compound & symmetry & case & observed & functional & result \\
\hline
Zr$_2$NbC$_2$N & P$\bar{3}$m1, no. 164 & - & - & OFR2 & N(E) within ~0.2 eV of E$_F$ 0.256 states/eV per atom \\
LiNaMoSe4 & I-4 & - & - & DFT-PBEsol & frequency of the lowest Γ-point optical mode (negative values denote imaginary frequencies) -27.12 cm^-1; average high-frequency dielectric constant 4.932; mean long-wavelength refractive index 2.221 \\
LaLuFe2O6 & R32 & - & - & hybrid DFT (HSE06) & largest atomic spin magnetic moment 4.177 Bohr magnetons \\
cotunnite hafnium dioxide & - & -3% uniaxial strain along [010] & unstrained HfO2 (monoclinic, P21/c): smallest direct gap 5.61 eV (powder, 300 K, diffuse reflectance) & HSEsol & calculated minimum vertical band gap 4.507 eV \\
Co3Ge & Pm-3m & - & - & DFT-PBEsol & frequency of the lowest Γ-point optical mode (negative values denote imaginary frequencies) 165.9 cm^-1 \\
InAl2NP2 & I-4m2 & -4.5% uniaxial strain along [001] & - & DFT (r2SCAN) & length of lattice vector a 3.784 angstrom; lattice parameter c 14.63 angstrom; density ρ 3.880 g/cm3; average nearest-neighbor distance 2.198 angstrom; distance from phosphorus to the closest atom in its first coordination shell 2.318 angstrom; longest P bond length in the first coordination shell 2.470 angstrom \\
Ga$_2$AlSb$_2$As & Imm2, no. 44 & - & - & DFT (r2SCAN) & volume per atom 26.8 Å³ per atom \\
NiGeF$_6$ & R$\bar{3}$, no. 148 & - & - & hybrid DFT (HSE06) & harmonic mean of the directional hole effective masses 6.555 m_0; largest atomic spin magnetic moment 1.814 Bohr magnetons \\
Mg$_7$S$_3$SeTe$_3$ & R3m, no. 160 & - & - & DFT (r2SCAN) & volume per atom 27.6 Å³ per atom \\
CaAuAs & Amm2, no. 38 & - & - & DFT (r2SCAN) & length of lattice vector a 4.136 angstrom; b 4.367 angstrom; lattice parameter c 7.554 angstrom; density ρ 7.595 g/cm3; average nearest-neighbor distance 2.765 angstrom; average distance from As to its 3 nearest neighbors 2.519 angstrom \\
L12 TaCo$_3$ & - & +0.8% biaxial strain in the (111) plane & - & LAK & N(E) within ~0.2 eV of E$_F$ 0.639 states/eV per atom; Fermi-surface average of v$_F$ 2.849 10⁵ m/s; ΔE vs. the undeformed cell 2.627 meV/atom; average in-plane normal stress (+ tensile, − compressive) 4.300 GPa \\
CrRh & Pmma, no. 51 & - & - & DFT (LDA) & calculated E$_{gap}$ 0.00 eV \\
SrSc$_2$HfO$_6$ & P$\bar{3}$m1, no. 164 & - & - & DFT-PBEsol & low-frequency dielectric constant 19.2 \\
Hf$_4$IrAu & P4/mmm, no. 123 & +3% uniaxial strain along [001], other dimensions held & - & PET-OMat-S (machine-learned potential) & ΔE vs. the undeformed cell 9.718 meV/atom; applied uniaxial stress (σ > 0 for tension) 5.149 GPa \\
Y$_6$P$_3$TeSe$_2$ & C2/m, no. 12 & - & - & DFT-PBEsol & N(E) within ~0.4 eV of E$_F$ 0.335 states/eV per atom; Hill shear modulus 52.90 GPa; VRH-averaged elastic modulus E 131.2 GPa; ν (Hill average) 0.240; longitudinal acoustic velocity (polycrystalline average) 5.353 km/s; transverse acoustic velocity v$_T$ in polycrystalline form 3.131 km/s \\
CaMnCr$_4$Se$_8$ & F$\bar{4}$3m, no. 216 & +1% uniaxial strain along [111] & - & DFT (r2SCAN) & frequency of the lowest Γ-point optical mode (negative values denote imaginary frequencies) 81.84 cm^-1 \\